Computed values

We ran HSE06+D3 on C5H9NO6S (P-1) (ε_[001] = +3%, uniaxial) and found that its a-axis lattice constant is 5.619 Å, its cell length b is 8.898 Å, its lattice constant c is 9.907 Å, its ρ is 1.613 g/cm^3, its mean NN distance is 1.135 Å and its d_min(H–first shell) is 1.014 Å. Experimentally, C5H9NO6S (P-1) has a = 5.666, b = 9.015, c = 9.775 Å (295 K, X-ray diffraction, on the paper's own axes).